Computed values

In3BP3As in P3m1, trigonal by MS2 => DOS near EF (about ±0.2 eV) 0.035 states/eV per atom
Pb2CSn in Ama2, orthorhombic by WC => DOS near EF (about ±0.2 eV) 0.336 states/eV per atom
Ba4PbSeI2 in P2/m, -4.5% biaxial strain in the (001) plane by LDA => calculated electronic band gap 0.00 eV
Rh5Co in P-3m1 by BEEF-vdW (remark: doubtful: it includes the strain energy of another functional's geometry) => enthalpy of formation 0.06 eV atom⁻¹
K2PbCd2Te4 in C2/m, monoclinic by r2SCAN => hole effective mass mh* harmonically averaged over directions 0.595 m_0
Ga2SiO in I-42d, tetragonal by LDA (remark: doubtful: it includes the strain energy of another functional's geometry) => enthalpy of formation -0.63 eV atom⁻¹
2H-CuAlO2 in P63/mmc by LDA => atomic volume 9.7 A^3/atom [measured: volume 9.99 Å³/atom (diffraction)]
Sc5HfMn4 in P4/mmm, tetragonal by PET-OMat-S (machine-learned potential) (remark: doubtful: it relaxed to a cell whose proportions differ from the given one's by over 8%) => enthalpy of formation 0.08 eV atom⁻¹